{"compound": "NbSeTe", "space_group": "P6₃mc, No. 186", "system": "isolated sheet, 2 ML", "method": "rev-vdW-DF2", "remark": "doubtful", "work function [eV]": 5.3}
{"compound": "NiZr₂", "space_group": "I4/mcm, No. 140", "system": "(101) surface, slab thickness = 6.0 Å", "method": "PBEsol", "work function [eV]": 3.6}
{"compound": "Pd₂Ir", "space_group": "Cmmm, No. 65", "system": "(010) surface, slab thickness = 11.6 Å", "method": "PBEsol", "work function [eV]": 5.5}
{"compound": "FeB-type ZrGe", "system": "(100) surface, slab thickness = 14.0 Å", "method": "PBEsol", "work function [eV]": 2.8}
{"compound": "Pb₃Sn₂Si₃", "space_group": "P3m1, No. 156", "system": "(11-20) surface, slab thickness = 6.6 Å", "method": "r2SCAN", "work function [eV]": 4.3}
{"compound": "fcc Ni", "system": "(111) surface, slab thickness = 4.1 Å", "method": "WC", "work function [eV]": 5.2, "experimental value": "work function = 5.35 eV (fcc, (111) face)"}
{"compound": "AuScGe", "space_group": "P6₃mc, No. 186", "system": "(11-20) surface, slab thickness = 6.5 Å", "method": "PBEsol", "remark": "doubtful: the cells may differ in a second way, such as a distortion that only some of them made, so their differences needn't come from the stated change", "work function [eV]": 4.5}
{"compound": "WTe2", "space_group": "Pmn21", "system": "sheet, 1 layer", "method": "PBE", "work function [eV]": 4.2, "experimental value": "WTe2 (Pmn21): work function = 4.9 eV ((001) face, laser ARPES)"}
{"compound": "AlMn₂B₂ MAB phase", "system": "(100) surface, slab thickness = 5.8 Å", "method": "PBE", "work function [eV]": 4.5}
{"compound": "Sn₂TiSSe₅", "space_group": "Cm, No. 8", "system": "isolated sheet, 1 monolayer", "method": "PBE", "remark": "doubtful", "work function [eV]": 5.5}
{"compound": "alpha′-Ag3In", "space_group": "Pm-3m", "system": "(111) surface, 4.8 Å film", "method": "PBEsol", "work function [eV]": 4.4}
{"compound": "AgAu", "space_group": "P-6m2, No. 187", "system": "(11-20) surface, slab thickness = 7.2 Å", "method": "PBEsol", "work function [eV]": 4.8}
{"compound": "Bi₂Pt", "space_group": "I4/mmm, No. 139", "system": "(100) surface, slab thickness = 5.1 Å", "method": "PBE", "work function [eV]": 4.0}
{"compound": "Mo₃Nb₂", "system": "(100) surface slab, thickness ≈ 13 Å, indexed as {211} in the underlying cubic cell", "method": "LDA", "work function [eV]": 4.3}
{"compound": "FeCo", "space_group": "R-3m, No. 166", "system": "(11-20) surface, slab thickness = 8.9 Å", "method": "r2SCAN", "work function [eV]": 4.1}
{"compound": "Cu₅Pt", "space_group": "C2/m, No. 12", "system": "(100) surface, slab thickness = 20.9 Å", "method": "AM05", "work function [eV]": 4.4}